Q: What does DFT (LDA) give for FeAu2In (Pmmm)?
A: The orbital magnetic moment of the most magnetic element is 0.062 Bohr magnetons, the VRH Poisson's ratio is 0.375, the longitudinal acoustic velocity (polycrystalline average) is 3.811 km s⁻¹, the transverse sound velocity v_t of the polycrystalline aggregate is 1.705 km s⁻¹ and the Debye temperature (elastic) is 227.3 K.

Task: estimate the rigid-ion Morse (force field) result for MgGeO3 (#62) (same cell size and shape as MgSiO3).
Answer: shear modulus (VRH average) 155.9 GPa, E_VRH 401.3 GPa, VRH Poisson's ratio 0.287, longitudinal acoustic velocity (polycrystalline average) 9.710 km s⁻¹, transverse sound velocity v_t of the polycrystalline aggregate 5.303 km s⁻¹ and Debye temperature (elastic) 856.6 K
As measured, unstrained MgGeO3 (ilmenite structure, R-3) has a longitudinal speed of sound of 7.97 km/s (polycrystal) and a transverse speed of sound of 4.21 km/s (polycrystal).

Q: What does HSE06+D3(BJ) give for S (#136)?
A: The average volume per atom is 21.6 Å³ per atom.
Experimentally, S (Fddd) has a volume of 26.15 Å³/atom (293 K, diffraction).

Q: What does DFT (r2SCAN) give for CuAl3In2Se8 (#81)?
A: The hole eff. mass (directional harmonic avg.) is 1.433 m_0 and the median of the energy distribution of optical transitions is 5.511 eV.

Q: What does DFT-PBEsol give for VHfCN (#160) (+0.75% axial strain in the [1-100] direction)?
A: The density of states within about 0.2 eV of the Fermi energy is 0.445 states/eV per atom, the mean Fermi velocity ⟨v_F⟩ is 4.056 10⁵ m/s, the strain energy E_s is 0.783 meV atom⁻¹ and the σ_uniaxial (tensile > 0) is 3.350 GPa.

Q: What does hybrid DFT (HSE06) give for ordered VS0.5Te0.75Se0.75 (#6) (remark: doubtful: it includes the strain energy of another functional's geometry)?
A: The heat of formation is -0.75 eV per atom.

Q: What does PBEsol+SOC give for Mg2NiO3 (#164)?
A: The conduction-band effective mass is 1.39 m_0.

Task: estimate the DFT (r2SCAN) result for Cu2HgGeS2Te2 (#42).
Answer: density of states within about 0.2 eV of the Fermi energy 0.080 states/eV per atom

Task: estimate the hybrid DFT (HSE06) result for ordered Mg0.4Cd0.6S0.6Se0.4 (#160).
Answer: average volume per atom 25.7 Å³ per atom

Task: estimate the rev-vdW-DF2 result for SnWS3Se (#12).
Answer: average volume per atom 21.7 Å³ per atom

Task: estimate the TM result for Pt7Ni4 (#2).
Answer: magnetic moment per atom 0.51 μ_B/atom

Task: estimate the r2SCAN+D3(BJ) result for InAl5P2As4 (#156) (-1% equibiaxial strain in (0001)).
Answer: lowest photon energy hν with α ≥ 10 μm⁻¹ 3.048 eV, reflectivity R(λ = 589 nm) 28.04 %, index of refraction at 589 nm 3.249, optical extinction coefficient at a wavelength of 589 nm 0.077, index of refraction at 193 nm 1.539 and optical extinction coefficient at a wavelength of 193 nm 2.834

Task: estimate the vdW-DF3-opt1 result for Bi2Sn3Sb6 (#160) (at 1 gigapascals).
Answer: density of states within about 0.4 eV of the Fermi energy 0.399 states/eV per atom

Task: estimate the PBEsol+SOC result for UNiP2 (#129) (+0.5% equibiaxial strain in (001)).
Answer: magnetic moment per atom 0.21 μ_B/atom

Task: estimate the DFT-PBEsol result for Ni5Si (#65) (AFM stacking of FM (100) layers).
Answer: average volume per atom 10.3 Å³ per atom

Q: What does LDA+SOC give for Ti2WCu6 (#191)?
A: The density of states within about 0.2 eV of the Fermi energy is 0.372 states/eV per atom.